- zinc-blende GaSb (F-43m): HSE06 hybrid DFT computed bandgap 0.78 eV [observed: band gap 0.7 eV (zincblende, 300 K)]
- ScInAl2N4 (C2/m), at 6 GPa: HSE06 hybrid DFT computed bandgap 3.22 eV
- K2GeBr4 (C2/m, #12), +1% biaxial strain in the (001) plane: HSE06 hybrid DFT computed bandgap 3.09 eV
- ZnN6 (P2_1/c, #14), +1% biaxial strain in the (100) plane: HSE12s computed bandgap 5.08 eV
- ordered In0.2Al0.8P (R3m, #160), at 1.5 GPa: GGA-PBEsol computed bandgap 0.94 eV
- PbCd2SeTe2 (Cm, #8), -1.5% uniaxial strain along [010]: TASK computed bandgap 2.36 eV
- V2Ta (P-3m1, #164): SCAN computed bandgap 0.00 eV [observed: V2Ta (C-15, Fd-3m): band gap 0 eV (a metal, no gap)]
- HfW2O8 (hafnium tungstate) (P-3m1, #164), -0.8% biaxial strain in the (0001) plane: DD-r²SCANH computed bandgap 6.78 eV
- AgHg2GaSe2S2 (Cm), on the lattice of AgHg2InSe2S2: HSE06 hybrid DFT computed bandgap 0.58 eV
- CdZn2S2Se (C222, #21), +0.5% biaxial strain in the (001) plane: GGA-PBEsol computed bandgap 0.79 eV
- Ti2ZrNi4Sb4 (I-42m, #121): HSE06 hybrid DFT computed bandgap 0.96 eV
- Mg2CdZn2Te5 (R3m, #160): HSE06 hybrid DFT computed bandgap 2.09 eV
- ordered Mg0.6Zn0.4O (R-3m, #166), -0.8% biaxial strain in the (0001) plane: HSE06 hybrid DFT computed bandgap 4.78 eV
- Ta3NbAs4Se4 (Pm, #6): HSE06 hybrid DFT computed bandgap 0.00 eV
- LaHfNi2Ge2 (P-3m1, #164): GGA-PBEsol computed bandgap 0.00 eV
- MgCd2SeTe2 (Cm, #8), at 2 GPa: GGA-PBEsol computed bandgap 1.11 eV